Computed values

formula	space group	case	measured	functional	remark	result
CdIn₂Cl₆	R3, No. 146	-	-	r2SCAN+rVV10	-	enthalpy of formation -1.27 eV/atom
SrSn₂O₅	Cmcm, No. 63	(001) slab	-	r²SCAN	-	surface formation energy 1.08 J/m2
La8Ti3W13O51	P3m1	wavelength: 633, thickness: 10	-	r2SCAN, for the best-conducting or the mean polarisation	-	energy of the first plasmon for the polarisation of highest conductivity or averaged over polarisations 2.01 eV
Fe₂Co₃NiGaSi	R3m, No. 160	-	-	r²SCAN	-	shear modulus of elasticity 92 GPa; Young's modulus 238 GPa
AcSeS	Pnma, No. 62	-	-	r²SCAN	-	bulk modulus B 63 GPa
KTl3Cu4O4	Cm	temperature: 300, bands: hse06, doping: 19	-	Boltzmann transport at a constant relaxation time (r2SCAN's bands fitted to HSE06's, with spin-orbit coupling)	-	n-type Seebeck coefficient S (10¹⁹ cm⁻³, 300 K, CRTA) -222 μV K⁻¹; electron conductivity effective mass at 300 K and a carrier concentration of 10¹⁹ cm⁻³ 0.52 m_0; Fermi surface complexity factor at an electron concentration of 10¹⁹ cm⁻³ and 300 K 1.0; power factor S²σ at optimal electron doping at 300 K for a relaxation time of 10 fs 3.1 μW/(cm K²); maximum n-type power factor along the best axis at 300 K (τ = 10 fs) 4.2 μW/(cm K²); thermoelectric power factor (PF) anisotropy ratio, best/worst axis, with electron doping optimized for the best axis (T = 300 K) 2.0
As₂TeSe₂	R3̄m, No. 166	-	-	HSE06+D3	-	enthalpy of formation -0.02 eV/atom
TlFeO₂	R3m, No. 160	double counting: following, bands: pbesol, kelvin: 600, wavelength: 633	-	PBEsol+DMFT at 600 K with no U on the anions, paramagnetic, from the conductivity under 0.5 eV	as a metal, which may be false	DMFT plasma frequency from the optical conductivity below 0.5 eV 2.17 eV
MnCO₃	P2/c, No. 13	-	MnCO3 (R-3c): volume 10.29 Å³/atom (295 K, diffraction)	r2SCAN+U	-	cell volume per atom 10.7 Å³/atom
Mg₃Ga₂Te₄	I4₁/amd, No. 141	-	-	r2SCAN+rVV10	-	net spin moment 0.00 μB per atom
PdH	Pbam, No. 55	(110) slab	-	r²SCAN	-	surface formation energy 0.91 J/m2
La2HfO2N2	Pbam	(111) surface	-	r²SCAN	-	surface formation energy 0.76 J/m2
Tl2In4Ga4Te19	P-4	-	-	r²SCAN	-	enthalpy of formation -0.34 eV/atom
2H-MoTe2	P63/mmc	-	electronic permittivity 20.3 (2H, in the basal plane, infrared reflectivity)	r²SCAN	-	electronic contribution to the dielectric constant from r2SCAN 15.28
Tm₃Ni₂TaO₉	P2₁/c, No. 14	-	-	r2SCAN+U	-	mass density 9.34 g/cm3; energy relative to competing phases 29 meV per atom
Ca₂Cu₃Zn₈Al₆	R3̄m, No. 166	(101̄1) slab	-	PBEsol	-	vacuum work function 4.02 eV
Si₂P₂O	P3̄m1, No. 164	-	-	HSE06	-	calculated E_g (direct) 3.11 eV
ZnBe3Te4	I-42m	-	-	r²SCAN	-	mass density 5.21 g/cm3; atomisation energy per atom 3.22 eV/atom
YThB₅	P1̄, No. 2	spin-restricted	-	r²SCAN	-	enthalpy of formation -0.60 eV/atom
Mo₂TcC	R3̄m, No. 166	-	-	r²SCAN	-	shear modulus of elasticity 122 GPa; Young's modulus 322 GPa
Ti₂Be₃Ge	P6₃/mmc, No. 194	(101̄0) slab	-	r²SCAN	-	surface formation energy 2.30 J/m2
Mg₂Fe₃Si₃N₈	P4̄, No. 81	-	-	r²SCAN	-	mass density 4.01 g/cm3; energy relative to competing phases 83 meV per atom; atomisation energy per atom 5.20 eV/atom; electronic DOS g(E_F) 0.46 per eV per atom
Mg₂Mn₃Mo₅N₁₀	R3m, No. 160	temperature: 300	-	r²SCAN	-	relative weight of four-phonon processes in the scattering of heat-conducting phonons at 300 K (r2SCAN Boltzmann transport) 18.3 %; phonon MFP at 50% of cumulative κ_L at 300 K from the Boltzmann transport equation with r2SCAN 27.4 nm; lattice thermal conductivity enhancement on isotopic purification at 300 K (r2SCAN) 14.1 %
Pd₂S₃	Pmmn, No. 59	-	-	G₀W₀@r2SCAN	-	electron complexity factor (G0W0) 2.1; G0W0 electron effective mass along the lightest direction 0.95 m_0; G0W0 electron effective mass along the heaviest direction 2.30 m_0; assured G₀W₀ conduction-band complexity factor 2.1; assured m*_DOS,e (G₀W₀) 2.19 m_0
Cs₂Au₅In₈	P3m1, No. 156	-	-	r²SCAN	-	net spin moment 0.00 μB per atom
FeNbO4	P-421m	-	FeNbO4 (phase not stated): band gap 2.05 eV (indirect, photoelectrolysis quantum efficiency); FeNbO4 (alloy, Pbcn): band gap 2.08 eV (photoelectrochemical spectral response)	r2SCANh	-	calculated E_g (direct) 3.12 eV; calculated band gap with SOC 3.08 eV; mass density 5.35 g/cm3; energy relative to competing phases 24 meV per atom
La₅Mo₂O₁₂	C2, No. 5	-	-	r2SCAN+U with independent particles and r2SCAN+U's gap, at long wavelengths	-	static birefringence Δn (IPA) 0.161; long-wavelength refractive index (IPA) 2.19
ZnGa₆	R3̄, No. 148	-	-	r²SCAN	-	net spin moment 0.00 μB per atom
Mg2TeSe	P63/mmc	bands: hse06, direction: fastest, kelvin: 300, field: 100, length: 50	-	ensemble Monte Carlo (on r2SCAN's valleys corrected by HSE06)	-	electron v_avg from x = 0 to 50 nm under an applied field of 100 kV/cm 1.26 10⁷ cm/s; MC-simulated electron mobility μ_n along the applied field 190 cm2/V·s
CoAsTe	P2₁3, No. 198	(210) slab, spin-restricted	-	r²SCAN	-	surface formation energy 1.05 J/m2
6H-GaAs	P6₃mc, No. 186	(213̄0) slab	GaAs (F-43m): surface energy 0.76 J/m² ((110) face, fracture surface energy)	r2SCAN+rVV10	-	surface formation energy 0.90 J/m2
YAl(BO3)2	R-3	temperature: 300	-	r²SCAN	-	r2SCAN BTE lattice thermal conductivity along c at 300 K 9.87 W/m-K